As measured, Se (P3221) has a volume of 27.26 Å³/atom (diffraction). vdW-DF-cx gives gray selenium (Se) a cell volume per atom of 25.3 Å³ per atom.